HfO6SnSr2 [I4/m] | DFT-PBEsol (remark: doubtful: it includes the strain energy of another functional's geometry) | formation energy from the elements: -2.87 eV atom⁻¹
thallium gallium telluride [I4/mcm] | DFT-PBEsol | isotropic shear modulus μ (Hill approximation): 16.54 GPa | VRH Young's modulus: 41.71 GPa | C11: 43.02 GPa | C12: 19.43 GPa | C13: 17.84 GPa | C33: 70.18 GPa
GeSb2Se2Te2 [R-3m], +1.5% biaxial strain parallel to (0001) | r2SCAN+rVV10 | average DOS within approximately ±0.2 eV of the Fermi level: 0.113 states/eV per atom
AuAlTeSe [P4/nmm], -0.5% biaxial strain in the (001) plane | rev-vdW-DF2 | average volume per atom: 23.3 A^3/atom
alpha-cristobalite SiO2 [P41212], +2.25% shear strain between [110] and [001] | r2SCANh | computed E_g (direct): 7.131 eV; vs expt.: unstrained SiO2 (P42/mnm): optical gap = 8.75 eV (single crystal, 290 K, optical absorption threshold)
TlGaPAs [Pmm2] | DFT (LDA) | average volume per atom: 24.2 A^3/atom
Ni3SnPbS2 [R-3m], +1% biaxial strain in the (0001) plane | DFT-PBE | computed band-gap energy: 0.00 eV
N2TiZr [R-3m] | PET-OMAD-S (machine-learned potential) | average volume per atom: 10.5 A^3/atom
AgInSSe [R3m] | DFT-PBEsol | average volume per atom: 20.4 A^3/atom
N3Nb2Ta [R32], -2% biaxial strain parallel to (0001) | PET-MAD-S 1.6 (machine-learned potential) | ΔE vs. the undeformed cell: 18.10 meV atom⁻¹ | average of the two in-plane principal stresses (tension taken as positive): -13.66 GPa
KBiHf2O6 [Amm2] | mBJ (remark: doubtful) | electron effective mass: 1.35 m0
Si5Sn [P-3m1] | DFT-PBE | average DOS within approximately ±0.4 eV of the Fermi level: 0.091 states/eV per atom
SeTeW, 2D form, biaxially strained in plane by -1.2% | DFT-r2SCAN | electron affinity χ: 3.41 eV
Al2PAs [F-43m] | SevenNet-l3i5 (machine-learned potential) | isotropic shear modulus μ (Hill approximation): 35.60 GPa | VRH Young's modulus: 92.64 GPa | maximum phonon frequency at Γ (simulation cell): 396.2 cm^-1 | configurational energy (P-4m2 ordering taken as zero): 1.786 meV atom⁻¹
As3Ga2In4Sb3 [C2] | DFT-PBEsol | average volume per atom: 29.2 A^3/atom
SnGe [P-3m1] | DFT (LDA) | formation energy from the elements: 0.12 eV atom⁻¹
AgLiO6Ta2 [R3] | DFT-PBEsol | electron effective mass: 0.86 m0
GaN5Sc3Y [R3m] | DFT-r2SCAN | computed band-gap energy: 0.70 eV
Pt3Se10Ti2 [P-3m1], -2.4% biaxial strain parallel to (0001) | optB88-vdW | computed band-gap energy: 0.00 eV
MoS2Se6W3 [Pm], +4.5% strain applied along the [010] axis | PBE+D3(BJ) | longest Mo bond length in the first coordination shell: 2.550 angstrom | average transverse strain: -0.822 %
AlO6TiY2 [Fm-3m] | PET-OMat-S (machine-learned potential) | lowest ω_opt(Γ) (< 0 if imaginary): -264.3 cm^-1
NbWTe4, sheet, +3% uniaxial strain along a shortest lattice vector | PET-OMat-S (machine-learned potential) | ΔE vs. the undeformed cell: 5.121 meV atom⁻¹ | in-plane uniaxial stress (+ tensile, − compressive): 1.423 N/m
O6ScSn2Ta [Pmm2] | rev-vdW-DF2 | average volume per atom: 13.8 A^3/atom
Ga2InN3 [Cm], +3% biaxial strain parallel to (001) | HSE06@PBE | computed E_g (direct): 1.707 eV